Within Boltzmann equation in PET-OMat, on a structure that the potential relaxed and DFT didn't, RbNd2AuO5 in P4/mbm (temperature: 300) is found to have a direction-averaged lattice thermal conductivity at 300 K from the phonon BTE with a machine-learning interatomic potential of 2.21 W/(m K), a κph at 300 K along the most thermally conductive direction, from the BTE using a machine learning potential (MLP) of 2.96 W/(m K), a LTC in the most thermally resistive direction at 300 K from the phonon Boltzmann equation with MLIP force constants of 1.83 W/(m K), a ratio of maximum to minimum directional lattice thermal conductivity at 300 K from the Boltzmann transport equation with a machine learning interatomic potential of 1.62, an orientation-averaged phonon thermal conductivity at 300 K excluding phonon-isotope scattering (BTE with MLIP force constants) of 2.22 W/(m K) and a mean frequency-normalised phonon linewidth at 300 K from MLIP-based Boltzmann transport of 4.18 %.
LuTaP2 in P63/mmc was studied in r2SCAN meta-GGA, where its formation energy from the elements equals -1.24 eV per atom.
Within AMSET without the carriers' screening of phonons (r2SCAN's bands fitted to HSE06's, with spin-orbit coupling), WRe2Te4 in P-1 (temperature: 600, bands: hse06, carriers: electrons, doping: 19) is found to have an AMSET thermopower at n = 10¹⁹ cm⁻³ and T = 600 K of -461 uV/K, a peak n-type thermoelectric power factor S²σ at 600 K from AMSET of 33.1 μW/(cm K²), a maximum n-type power factor along the best axis at 600 K (AMSET) of 46.8 μW/(cm K²), an n-type power factor anisotropy at 600 K (AMSET, best-axis peak over worst-axis value at the same doping) of 2.9 and a zT_max (n-type, 600 K, assumed κ_lat) of 1.52.
Mo5B6 in Cmmm was studied in time-dependent r2SCAN, where its energy of the dominant peak in the electron energy-loss spectrum from time-dependent DFT equals 26.1 eV.
Within r2SCAN+U, CsMo3O8 in P-3m1 is found to have a mean atomic volume of 19.8 Å³ per atom.
Within r2SCAN+rVV10, TiSeS in P-3m1 is found to have a magnetization M of 0.00 μ_B/atom.
cubic barium titanium oxide in Pm-3m (gap: HSE06, wavelength: 589, thickness: 500) was studied in r2SCAN with independent particles and HSE06's gap, where absorption reaches 1 per μm (remark: by direct transitions alone, 0.08 eV above the indirect gap), where its absorption onset (α = 1 μm⁻¹) equals 3.34 eV.
ordered LaGa0.5Al0.5O3 in R-3 (temperature: 300) was studied in r2SCAN meta-GGA, where its c-axis κ_lat at 300 K from first-principles Boltzmann transport (r²SCAN) equals 5.51 W/(m K).
MnFeIrSi in P4/nmm was studied in r2SCAN meta-GGA, where its calculated density equals 11.29 g/cc, its decomposition energy (negative if stable) equals 137 meV atom⁻¹, its cohesive energy equals 5.32 eV per atom and its DOS at the Fermi level equals 0.50 per eV per atom.
Within DFT (PBEsol), SrLa2Si2S2 in R-3m is found to have a modulus of rigidity of 38 GPa and a Young's modulus E of 98 GPa.
ZnAl2SiAs4 in I-42m (temperature: 300) was studied in Boltzmann equation in the hybrid HSE06, where its direction-averaged lattice thermal conductivity κ_lat at 300 K from the HSE06 phonon BTE equals 30.03 W/(m K), its lowest directional lattice thermal conductivity at 300 K from the Boltzmann transport equation with HSE06 equals 29.98 W/(m K), its ratio of largest to smallest principal lattice thermal conductivity at 300 K from the phonon Boltzmann equation at the HSE06 level equals 1.00, its HSE06-BTE average phonon linewidth normalized by frequency at 300 K equals 0.42 % and its relative coherence contribution to the lattice thermal conductivity at 300 K (BTE, HSE06) equals 0.41 %.
ordered Cd0.5Zn0.5S in P-4m2 was studied in HSE06 hybrid DFT, where its calculated direct band gap equals 2.58 eV.
Within HSE06+D3, TcP in F-43m is found to have a static dielectric constant of 70.0.
LuGaO3 in P63cm was studied in Boltzmann equation in r2SCAN, where its off-diagonal share of the lattice thermal conductivity at 300 K from r2SCAN Boltzmann transport equals 4.06 %, its lattice thermal conductivity anisotropy ratio κ_max/κ_min at 300 K (BTE, r2SCAN) equals 1.21, its worst-direction phonon thermal conductivity kph at 300 K (Boltzmann transport, r2SCAN) equals 14.30 W/(m K), its ⟨Γ/ω⟩ (phonon BTE, r2SCAN, 300 K) equals 1.86 %, its average κL at 300 K (BTE, r2SCAN) equals 15.30 W/(m K) and its average lattice thermal conductivity at 300 K for a grain size of 20 nm (r2SCAN) equals 3.8 W/(m K).
In the lab, Mg3Sb2 (trigonal CaAl2Si2-type, P-3m1) shows a bulk modulus of 38 GPa (300 K, equation of state fit to powder XRD). magnesium antimonide in I41/acd was studied in r2SCAN meta-GGA, where its bulk modulus B0 equals 41 GPa.
Within r2SCAN meta-GGA, NaCaI3 in R3c is found to have a modulus of rigidity of 8 GPa and a Young's modulus E of 21 GPa.